Calculated properties

GdCo3B2 (space group P6/mmm) by r2SCAN → rigidity modulus 133.2 GPa, Young's modulus 328 GPa
Au3NaRb2As2 (space group P21/m, monoclinic) by r2SCAN+rVV10 → rigidity modulus 10 GPa, Young's modulus 27 GPa
CoPO4 (space group C2221) by r2SCAN+U → site magnetic moment (max.) 2.90 μB, magnetization 0.00 T, lowest energy among non-FM spin configurations, referenced to FM -20 meV per magnetic atom; vs lab value: CoPO4 (Pnma): ordered moment 3.1 μB (for Co, neutron powder diffraction)
Cd2TlCl5 (space group P-3m1, trigonal) by HSEsol → calculated energy band gap 4.32 eV
VLiF3 (space group R-3m, rhombohedral) by r2SCAN → site magnetic moment (max.) 2.59 μB, magnetization 0.00 T, lowest energy among non-FM spin configurations, referenced to FM -16 meV per magnetic atom
FeCuS4 (space group P21/c, monoclinic) by PBE → cell volume per atom 14.7 A^3/atom
NaScSe2 (space group Cmmm) by DD-r2SCANH with spin-orbit coupling → calculated energy band gap 2.14 eV
calcite-type chromium borate by r2SCAN+U → cell volume per atom 8.7 A^3/atom; vs lab value: volume 8.59 Å³/atom (diffraction)
SiH2S3 (space group Cmc21, orthorhombic) by r2SCANh → net magnetization 0.00 Bohr magnetons per atom
CsSmMnSe3 (space group Cmcm) by PBE (remark: 4f moments left out) → site magnetic moment (max.) 3.92 μB, magnetization 0.00 T, lowest energy among non-FM spin configurations, referenced to FM -103 meV per magnetic atom
CuCs2F5 (space group I4/mmm, tetragonal) by PBE → site magnetic moment (max.) 1.04 μB, magnetization 0.06 T, lowest energy among non-FM spin configurations, referenced to FM 0.0 meV per magnetic atom
OsSi2P4 (space group Cmc21, orthorhombic) by HSE06 → calculated energy band gap 1.71 eV
Li3FeN2 (space group Ibam) by PBE → cell volume per atom 9.1 A^3/atom
CaCsP3O9 (space group Pnma, orthorhombic) by r2SCAN+rVV10 → rigidity modulus 21 GPa, Young's modulus 52 GPa
Fe2O4H (space group Pmc21, orthorhombic) by r2SCAN+rVV10 → calculated energy band gap 0.00 eV
nickel(III) phosphate (space group C2/c, monoclinic) by r2SCAN → cell volume per atom 9.9 A^3/atom
Ti2Mn2La2O11 (space group Cm, monoclinic) by HSE06 → calculated energy band gap 1.98 eV
cadmium thioaluminate (space group I-42m, tetragonal) by HSEsol → cell volume per atom 21.9 A^3/atom; vs lab value: CdAl2S4 (I-4): volume 22.82 Å³/atom (diffraction)
Pt2P (space group Fm-3m) by PBE → heat of formation -0.23 eV atom⁻¹
Co8Fe5Mn3 (space group P4/mmm, tetragonal) by r2SCAN → heat of formation -0.22 eV atom⁻¹
WCdBa2O6 (space group R-3, rhombohedral) by HSE06 with spin-orbit coupling → calculated energy band gap 4.58 eV
SnTl6I10 (space group P-31m, trigonal) by r2SCAN+rVV10 → cell volume per atom 37.3 A^3/atom
PbCoTe2O6 (space group P21/c, monoclinic) by r2SCAN+U → heat of formation -1.21 eV atom⁻¹
MnMgSrSb2 (space group C2, monoclinic) by r2SCAN → current spin polarization along the optimal direction 0.0 %, largest altermagnetic band splitting 0.00 eV, average altermagnetic spin splitting 0.000 eV, energy of the lowest non-altermagnetic order relative to the lowest altermagnetic order -14.4 meV per magnetic atom
LuThPt2 (space group Pnma) by r2SCAN → cell volume per atom 22.6 A^3/atom
LuK3F6 (space group Fm-3m, cubic) by r2SCAN → net magnetization 0.00 Bohr magnetons per atom
manganese orthosilicate (space group I-42d, tetragonal) by HSE06 → Eg (HSE06) 4.02 eV
CuFe2VS4 (space group Fmm2) by r2SCAN+rVV10 → cell volume per atom 18.7 A^3/atom
Pr2CaS4 (space group I-42d, tetragonal) by HSE06 (remark: 4f levels left out) → calculated energy band gap 2.94 eV
Ni2F7 (space group I4/mmm) by r2SCAN → cell volume per atom 11.9 A^3/atom
Cs3GdI2Cl4 (space group C2/c) by PBE → calculated minimum direct energy gap 2.03 eV
AgCs2F5 (space group C2/m, monoclinic) by HSE06 → calculated energy band gap 2.78 eV